Calculated properties

CuP2 [P21/c], neutral H interstitial, 24-atom cell, Cu-rich by PBEsol -> E_f 1.2 eV
post-perovskite MgGeO3 [No. 63] by GW (G0W0@r2SCAN) -> calculated max. energy gap near EF 5.490 eV, calculated E_LUMO − E_HOMO 5.490 eV [experiment: MgGeO3 (Pbca): optical gap 5.68 eV (polycrystal, 295 K, diffuse reflectance)]
Cu2FeGeSe4 [Fmm2], Ga substituting for Ge, 1 in 4 by SevenNet-l3i5 (machine-learned potential) -> energy of substitution -0.9 eV
PuRh2Si2 [No. 139], Al incorporated on the Si sublattice, 1-in-10 replacement by LDA (remark: not the ground state) -> average DOS within approximately ±0.4 eV of the Fermi level 1.652 states/eV per atom, spin polarization ratio near the Fermi energy 72.50 %, cell spin magnetic moment 26.55 Bohr magnetons, maximum atom-resolved spin moment 4.835 Bohr magnetons
RuB2 [Pmmn], (100) surface, 14.3 Å film by PBEsol -> vacuum work function 5.1 eV
CuSe2, (10-10) film, about 10 Å thick by PBEsol -> average DOS within approximately ±0.2 eV of the Fermi level 0.547 states/eV per atom
Ti4Mn4Co4SnGe3 [P-43m] by MACE-MPA-0 (machine-learned potential) -> cell volume per atom 13 Å3/atom
Sc5ZrRu6 [No. 12] by r2SCAN+SOC -> average DOS within approximately ±0.4 eV of the Fermi level 0.753 states/eV per atom
VCo2Ge [I4/mmm] by HSE06 -> cell volume per atom 12 Å3/atom
Al4P2AsSb [Amm2], Se substituting for As, 1 in 6 by HSE06 -> calculated max. energy gap near EF 0.850 eV, calculated E_LUMO − E_HOMO 0.000 eV
In5AlP3Sb3 [No. 8], Te incorporated on the Sb sublattice (next to 4 In), 1-in-9 replacement by SCAN+rVV10 (remark: doubtful: it includes the strain energy of another functional's geometry) -> energy of substitution -0.1 eV
TiNbMo2 [Fm-3m], neutral Mo-on-Ti antisite, 32-atom cell by r²SCAN -> average outward displacement of the defect's nearest neighbors -0.031 Å, displacement d_max of the most displaced host atom 0.031 Å
wolframite-type GaTaO4 [P2/c], Na substituting for Ta, 1 in 8 by r²SCAN -> length of lattice vector a 4.605 Å, cell parameter along the b axis 5.625 Å, c lattice constant 5.016 Å, ⟨dNN⟩ (dopant site, 6-fold coordination) 2.222 Å, per-atom volume change ΔV/V0 2.154 %
Si5C [P2/m] by r²SCAN -> length of lattice vector a 6.271 Å, cell parameter along the b axis 3.572 Å, c lattice constant 8.841 Å
HfPt2S3Se3 [No. 156], Te incorporated on the Se sublattice (site 2 of 3), 1-in-12 replacement by rVV10 -> energy of substitution 0.9 eV
Li2HCl [No. 166], (11-20) face, 11.6 Å thick layer by r²SCAN -> E_vac − E_CBM 1.4 eV
RbScIn2Cl6 [R3], Zn substituting for In (site 2 of 2), 1 in 6 by HISS (remark: doubtful) -> calculated max. energy gap near EF 1.567 eV
SiO2 [No. 182], Pt incorporated on the Si sublattice, 1-in-12 replacement by r²SCAN -> calculated max. energy gap near EF 3.471 eV, calculated E_LUMO − E_HOMO 1.241 eV [experiment: undoped SiO2 (phase not stated): band gap 9.0 eV (300 K)]
WRu2Pt [P4/mmm] by PBEsol -> average DOS within approximately ±0.4 eV of the Fermi level 0.589 states/eV per atom
KCuBi2S4 [No. 4] by PBEsol+D3(BJ) -> calculated max. energy gap near EF 0.668 eV, calculated E_LUMO − E_HOMO 0.668 eV
V3CrSe8 [No. 166] by rVV10 -> average DOS within approximately ±0.4 eV of the Fermi level 0.638 states/eV per atom, spin polarization ratio near the Fermi energy -17.67 %, maximum atom-resolved spin moment 2.264 Bohr magnetons
Cd2Zn3S3Se2 [Cm], neutral S vacancy (next to 4 Zn), 30-atom cell by optB88-vdW -> calculated max. energy gap near EF 1.062 eV, calculated E_LUMO − E_HOMO 1.062 eV
FeAl2 [No. 227], Si incorporated on the Al sublattice (14-fold site), 1-in-16 replacement by PBEsol+DMFT -> long-time d-shell moment in the paramagnet (maximum over sites) 0.361 Bohr magnetons, largest instantaneous d-electron local moment 1.698 Bohr magnetons
Y8Ge3PS4 [No. 166], neutral S vacancy (site 1 of 2), 32 atoms/cell by r2SCAN+SOC -> average DOS within approximately ±0.4 eV of the Fermi level 0.248 states/eV per atom
Co6ZrSi4 [P-6m2], neutral Co vacancy (12-fold site), 33-atom cell by r²SCAN -> average outward displacement of the defect's nearest neighbors -0.017 Å, displacement d_max of the most displaced host atom 0.092 Å
Y4BSe2S [No. 65] by r²SCAN -> cell volume per atom 22 Å3/atom
RaAgPoF [No. 129], (100) face, 9.4 Å thick layer by HSE06 -> E_vac − E_CBM 2.6 eV
CaPt4Ag [No. 216], neutral Pt vacancy, 24 atoms/cell by rev-vdW-DF2 -> average DOS within approximately ±0.4 eV of the Fermi level 0.562 states/eV per atom
Co5Ni3Si4 [No. 6] by r2SCAN+rVV10 -> average DOS within approximately ±0.4 eV of the Fermi level 0.765 states/eV per atom
Ca2BeN2 [I4/mmm], (100) surface, 7.0 Å film by r²SCAN -> vacuum work function 2.6 eV
Hf3Zr3NbN8 [No. 166], neutral Hf interstitial, 30 atoms/cell by HSE06 -> average DOS within approximately ±0.4 eV of the Fermi level 0.237 states/eV per atom
Rb2NaMnO4 [No. 11], (010) face, 5.9 Å thick layer by r2SCAN+rVV10 -> magnetic moment per atom 0.2 μ_B/atom